First-principles data

IrFeMg (Imma); r2SCAN; B0: 148 GPa
ordered CdSn0.5Si0.5As2 (I-4), Ag substituting for Cd (AgCd); r²SCAN+rVV10, against HSE06's band edges; EA − EV: 0.35 eV; ionization energy of the deepest defect level, measured from the nearer band edge: 0.35 eV
MnCu7Sr16O28 (P1); r²SCAN+U; B0: 105 GPa
BeHg3Se4 (I-42m); HSE06; valence band complexity factor Nv*K* from HSE06: 0.7; smallest principal hole effective mass (HSE06): 0.56 m₀; HSE06-calculated hole mass mh along the highest-mass direction: 0.69 m₀; smallest HSE06 direct gap between the top two valence bands near the band edge: 0.08 eV; assured p-type complexity factor at the HSE06 level: 0.7; assured m*_DOS,h (HSE06): 0.46 m₀
LaYO2(O2) (Cm); DD-r²SCANH with spin-orbit coupling; DD-r²SCANH direct–fundamental gap difference Eg,dir − Eg: 0.04 eV
AgHg2AlSe4 (I-42m); a fit to the RPA's screening (on r²SCAN's bands); inverse screening length μ: 1.18 Å⁻¹
SnIn2O5 (Cmcm); r2SCAN; total magnetic moment per atom: 0.00 μB/atom
LiBeN (P21/c); HSE06; computed E_gap: 3.88 eV
AlPtZr4 (I422), (001) surface; r2SCAN; surface formation energy: 1.81 J/m^2
φ-In2Ag (I4/mcm); r2SCAN; atomic volume: 22.4 Å3/atom; vs lab value: volume 22.17 Å³/atom (diffraction)
stannite Cu2ZnGeS4 (I-42m); r²SCAN+rVV10; surface energy γ of the (001) face with its energetically favored termination: 0.648 J/m^2
CoFe3B4 (Pm); r2SCAN; atomic volume: 8.0 Å3/atom
beta-gallium sesquioxide (C2/m); G0W0 from r²SCAN (with r²SCAN's spin-orbit coupling added); computed direct QP gap (G₀W₀+SOC): 5.02 eV; lowest direct bandgap relative to the fundamental bandgap (one-shot GW with spin-orbit interaction): 0.09 eV
SnZnSbAs (Cc), Se substituting for As (SeAs); a hydrogen-like model (on r²SCAN+rVV10's band mass) (remark: a hydrogen-like estimate); HSE06-calculated depth ΔE of the deepest defect level from the closer of Ec and Ev: 0.00 eV; ionisation energy of the Se donor (E_CBM − ED) from HSE06: 0.00 eV
Dy2SbSe (Pmmn), (010) surface; r2SCAN; work function φ: 3.18 eV
Fe-langasite TaFe3Sr3Si2O14; HSE06; computed smallest valence-to-conduction band separation at the same k-point: 4.35 eV; computed E_gap with SO coupling: 4.14 eV